DFT-PBEsol gives the copper silver iodide CuAgI2 (space group P-4m2) a density ρ of 5.952 g/cm³, a mean nearest-neighbour (NN) spacing of 2.637 angstrom, a mean bond length at the Cu site for 4-fold coordination of 2.588 angstrom and a mean bond length at the Ag site for 4-fold coordination of 2.781 angstrom.
DFT-r2SCAN gives GeSi10Sn (space group Pm) a density ρ of 3.062 g/cm³, a mean nearest-neighbour (NN) spacing of 2.372 angstrom, an a-axis length of 5.542 angstrom, a cell parameter along the b axis of 3.921 angstrom, a c-axis length of 11.78 angstrom and a conventional unit cell angle β of 90.01 °.
DFT-PBEsol predicts that the lithium lanthanum silicide Li2La2Si3 (space group Cmcm) has a density ρ of 4.397 g/cm³, a mean nearest-neighbour (NN) spacing of 2.688 angstrom, an a-axis length of 4.468 angstrom, a cell parameter along the b axis of 18.63 angstrom, a c-axis length of 6.823 angstrom and a mean bond length at the Si site for 3-fold coordination of 2.517 angstrom. Experiment gives Li2La2Si3 (Cmcm) a = 4.5, b = 18.803, c = 6.896 Å (X-ray diffraction, on the paper's own axes).
DFT-PBEsol predicts that Ge4Sn (space group Imm2) has a density ρ of 5.423 g/cm³, a mean nearest-neighbour (NN) spacing of 2.491 angstrom, an a-axis length of 4.135 angstrom, a cell parameter along the b axis of 20.73 angstrom, a c-axis length of 5.845 angstrom and a mean bond length at the Sn site for 4-fold coordination of 2.622 angstrom.